DFT results

SnSiGe2 in R3m (+0.8% biaxial strain in the (0001) plane) was studied in MACE-MPA-0 (machine-learned potential), where its energy relative to the unstrained cell equals 1.166 meV/atom and its mean in-plane stress, positive in tension equals 0.907 GPa. the lutetium scandium aluminum oxide LuScAl2O6 in #225 was studied in r²SCAN, where its formation energy equals -3.24 eV per atom. Within LDA, a freestanding sheet of BiSbIBr5 (strained +1.5% along both in-plane axes) is found to have a computed band gap of 2.34 eV. Tl6VO5 in I4mm was studied in PBE+U, where its formation energy equals -1.17 eV per atom. TiSi3O8 in #156 (at the lattice parameters of GeSi3O8) was studied in GGA-PBEsol (remark: doubtful), where its hole mass (harmonic mean over directions) equals 1.473 m_e. Within PBE+D3(BJ), PVC2 in #186 is found to have a volume of 10.3 Å³ per atom. the strontium manganese silicide SrMnSi2 in #139 (under 2 GPa pressure) was studied in GGA-PBE, where its lattice constant a equals 3.793 Å, its lattice constant c equals 22.96 Å, its density equals 3.998 g/cm³, its mean distance to the nearest neighbour equals 2.632 Å, its shortest distance from Sr to its first shell of neighbours equals 3.179 Å and its longest distance from Sr to its first shell of neighbours equals 3.793 Å. NaCl-type SrS (+2.4% biaxial strain parallel to (110)) was studied in PET-MAD-S 1.6 (machine-learned potential), where its volume equals 28.6 Å³ per atom. As measured, unstrained SrS (Fm-3m) has a volume of 27.14 Å³/atom (diffraction). the magnesium zinc oxide MgZnO2 in #115 (+2.4% biaxial strain parallel to (100)) was studied in LDA, where its energy relative to the unstrained cell equals 9.672 meV/atom and its mean in-plane stress, positive in tension equals 5.470 GPa. the iridium tungsten oxide IrWO5 in #38 (-1.6% biaxial strain parallel to (001)) was studied in GGA-PBEsol, where its volume equals 12.7 Å³ per atom. delta-TiH2 in #225 (ε = +2.4% along [111], all other strain components zero) was studied in LDA, where its lowest optical phonon at the zone centre (negative if imaginary) equals 1096 cm⁻¹. Hg6S5Se in #164 was studied in MACE-MPA-0 (machine-learned potential), where its formation energy equals 0.02 eV per atom.